Calculated properties

formula	symmetry	system	observed	functional	result
Sn5Cr3Y2	Pmmn	-	-	r2SCAN meta-GGA	energy of formation -0.33 eV/atom
La3O4	P-3m1	-	-	r2SCAN meta-GGA	net moment 0.01 μB/atom
RaRhCuH6	Pmmn	-	-	r2SCAN meta-GGA	density 6.28 g/cm³; cohesive energy 3.09 eV/atom
AlNbMn2	Fm-3m	(110)-oriented surface	-	DFT (PBEsol)	work function 4.69 eV
InAlSnO5	P-1	-	-	r²SCAN+rVV10	net moment 0.00 μB/atom
Ca2Al2SiO6(OH)2	I-42m	-	-	r2SCAN meta-GGA	volume 11.4 Å³/atom
In7Si	R3m	-	-	r2SCAN meta-GGA	volume 25.2 Å³/atom
GaFe2Y2Ge2Si	P1	double counting: fixed, bands: pbesol, kelvin: 600	-	PBEsol+DMFT at 600 K with a fixed double counting	magnetic ions' share of the states at the poorer edge of the gap by DMFT, taken as 0 if there is no gap or a wide band sets it 0.00 %
Mo2O5	Pc	-	-	r²SCAN+U	net moment 0.00 μB/atom
LiMnO2	I41/a	-	-	r²SCAN+U	calculated band gap 1.47 eV
MoCa3O5	Cc	-	-	HSE06 hybrid DFT	volume 13.1 Å³/atom
Cd6Tl3CsTe8	P-3m1	-	-	r²SCAN+rVV10	bulk modulus 28 GPa
Sr2CrOsO6	R-3	element: Cr	-	r²SCAN+U+V	mean U by linear response in r2SCAN 6.21 eV; mean V to the ligands by linear response in r2SCAN 1.37 eV
Cr3C2	Pnma	-	shear modulus 182 GPa (polycrystal, ultrasonic interferometry), Young's modulus 400 GPa	r2SCAN meta-GGA	shear modulus 165.6 GPa; Young's modulus 402 GPa
LaBiZnO4	P212121	no spin	-	r²SCAN+rVV10	volume 15.2 Å³/atom
Sc5Si3	I4/mcm	-	Sc5Si3 (P63/mcm): formation enthalpy -719.1 kJ/mol (solute-solvent drop calorimetry at 1473 K)	r2SCAN meta-GGA	energy of formation -0.74 eV/atom
Mg13RhC14N28	P-3m1	double counting: fixed, bands: pbesol, kelvin: 600	-	PBEsol+DMFT at 600 K with a fixed double counting, paramagnetic	paramagnet's gap by DMFT 0.0 eV; mass enhancement by DMFT 1.82; electronic heat capacity coefficient γ by DMFT, per formula unit 36.3 mJ/(mol K²); paramagnet's largest lasting local moment along one axis by DMFT 0.56 μB; largest instantaneous local moment along one axis by DMFT 1.21 μB
Zn2Y2Se5	I-4m2	-	-	r²SCAN+rVV10	net moment 0.00 μB/atom
PbTi9Si2C6	R3m	-	-	r2SCAN meta-GGA	shear modulus 129.4 GPa; Young's modulus 313 GPa
BeSO4	I-4	-	volume 11.59 Å³/atom (diffraction)	r2SCAN meta-GGA	volume 11.6 Å³/atom
TiCa3OS4	P-1	-	-	r2SCAN meta-GGA	energy above competing phases 64 meV/atom
anatase TiO2	I41/amd	-	smallest direct gap 3.5 eV (anatase)	r²SCAN+rVV10	calculated least direct gap 2.87 eV
CuTi2(PO4)3	Cc	start: r²SCAN	-	derived from DFT (r²SCAN)	band gap of the r2SCAN run from which G0W0 starts 0.98 eV
InSe	C2/m	-	-	DD-r²SCANH with spin-orbit coupling	excess of the least direct gap over the band gap by DD-r2SCANH 0.00 eV